First-principles data

Compound, Space group, Case, measured, Method, Remark, Result
Bi4PO4I, C2/m, -, -, PBE+D3, -, shear modulus (Hill average) 32.06 GPa; Young's modulus (Hill average) 78.77 GPa
lanthanum lutetium oxide (LaLuO3), "P3m1, #156", -, -, SevenNet-0+D3(BJ) (machine-learned potential), without LO-TO splitting, top optical phonon 521 cm-1
TaSnS4, "P-3m1, #164", -, -, PBE+D3(BJ), doubtful, density of states within about 0.4 eV of the Fermi level 0.396 states/eV per atom
delafossite copper aluminum oxide, "R-3m, #166", +0.8% biaxial strain in the (0001) plane, -, PBE, -, mean electron mass 0.68 m_e
Sn2SeTe, "R-3m, #166", -, -, PBEsol, -, density 6.461 g/cm³; mean distance to the nearest neighbour 3.023 Å; lattice constant a 4.328 Å; lattice constant c 21.10 Å; mean distance from the Sn site to its 6 nearest neighbours 3.057 Å
MgZn2O3, "Immm, #71", -, -, PET-OMat-S (machine-learned potential), -, volume 10.0 Å³/atom
tantalum disulfide (TaS2), -, "2D sheet, +1.6% biaxial strain in its plane", -, BLYP, -, "density of states within about 0.2 eV of the Fermi level 0.671 states/eV per atom; energy relative to the unstrained cell 5.905 meV/atom; mean in-plane stress, positive in tension 1.556 N/m"
MgHgW2O8, P2, -, -, PBE, doubtful, mean electron mass 1.72 m_e
LaTaO4, P-4m2, -, -, HSE06@PBE, -, calculated smallest direct gap 4.519 eV
inverse Heusler Mn2CoGe, "F-43m, #216", -, "saturation moment per atom = 0.7475 μB (polycrystal, 5 K, SQUID)", PBE, doubtful, net moment 0.75 μB/atom
In2PAs, "R3m, #160", +2.4% biaxial strain in the (0001) plane, -, PW91, doubtful: it includes the strain energy of another functional's geometry, energy relative to the unstrained cell 13.11 meV/atom
CaMg2Bi2, "P-3m1, #164", -0.5% biaxial strain in the (0001) plane, -, PBE, -, mean electron mass 0.05 m_e
sodium lanthanum titanate (NaLaTi2O6), "P4/mmm, #123", -, -, PBEsol, doubtful, hole mass (harmonic mean over directions) 1.177 m_e
cubic boron phosphide, -, -3% biaxial strain in the (001) plane, "BP (F-43m): smallest direct gap = 4.25 eV (film, photo- and electroreflectance)", B3LYP, -, calculated smallest direct gap 4.774 eV
NaCl-type barium selenide, -, at 1.5 GPa, -, vdW-DF2, -, mean electron mass 0.38 m_e
MnFeRuNi5, "Pmm2, #25", -, -, PBEsol, -, net moment 0.93 μB/atom